Crystal & Symmetry & Theory & Result & expt. \\
\hline
monoclinic K3SiTe3 & C2/m, No. 12 & HSE06 hybrid DFT & computed least direct gap 2.88 eV & - \\
orthorhombic Be4SiO3N2 & Cmc2_1, No. 36 & HSE06 hybrid DFT & computed least direct gap 7.72 eV & - \\
triclinic Ni2FeF7 & P-1, No. 2 & r2SCAN+U & computed least direct gap 3.33 eV & - \\
Bi2Mg10Te7 & Cmc21 & r2SCAN+rVV10 & computed least direct gap 1.75 eV & - \\
Cu2WO6 & P42/mnm & r2SCAN meta-GGA & computed least direct gap 0.68 eV & - \\
orthorhombic CuGe2N3 & Cmc2_1, No. 36 & r2SCAN meta-GGA & computed least direct gap 0.36 eV & - \\
tetragonal HgF2 & P4_2/mnm, No. 136 & r2SCAN meta-GGA & computed least direct gap 1.86 eV & - \\
Li3PO4 & Pnma & HSE06 hybrid DFT & computed least direct gap 7.87 eV & optical gap 8.16 eV (single crystal, 293 K, optical absorption edge at K = 100 cm-1) \\
CaRu2O5 & Pnma & r2SCAN meta-GGA & computed least direct gap 0.19 eV & - \\
cubic AlNbMoO7 & P2_13, No. 198 & HSE06+D3 & computed least direct gap 5.16 eV; density 3.26 g/cm³ & - \\
orthorhombic ordered Na0.5Li1.5HgO2 & C222, No. 21 & HSE06 hybrid DFT & computed least direct gap 4.44 eV & - \\
monoclinic Li2MnSiO4(O2) & P2_1/m, No. 11 & HSE06 hybrid DFT & computed least direct gap 2.67 eV; density 3.45 g/cm³ & - \\